Task: estimate the r2SCAN+rVV10 result for the (311) surface of orthorhombic selenium monoiodide (Se<sub>2</sub>I<sub>2</sub>) in #41.
Answer: surface energy 0.2 J/m2

Q: What does r²SCAN give for the (301) surface of Pb8Te in I4/mmm?
A: The work function is 3.9 eV.

Q: What does r2SCAN+rVV10 give for monoclinic KMgPO<sub>4</sub>·6H<sub>2</sub>O in #4?
A: The density is 1.95 g/cm³, the energy above competing phases is -5 meV/atom and the cohesive energy is 4.07 eV/atom.

Q: What does r²SCAN give for cubic RhCd<sub>4</sub> in #229?
A: The net magnetic moment is 0.0 μB/atom.

Task: estimate the the RPA on formation and cohesion (on r2SCAN's orbitals) result for MnP-type platinum monosilicide.
Answer: cohesive energy by the RPA 5.65 eV per atom and formation energy by the RPA -0.62 eV per atom
Experiment gives it a formation enthalpy of -120 kJ/mol (298.15 K).

Q: What does r²SCAN give for the (11-21) surface of Ca3Al3SbSi2O14 in P321 (remark: may be polar)?
A: The surface energy is 1.4 J/m2.

Q: What does r²SCAN give for Er2Co2Al in Immm?
A: The formation energy is -0.3 eV/atom.

Task: estimate the r2SCAN+rVV10 result for tetragonal BeHgTe2 in I-42d, no. 122.
Answer: formation energy -0.3 eV/atom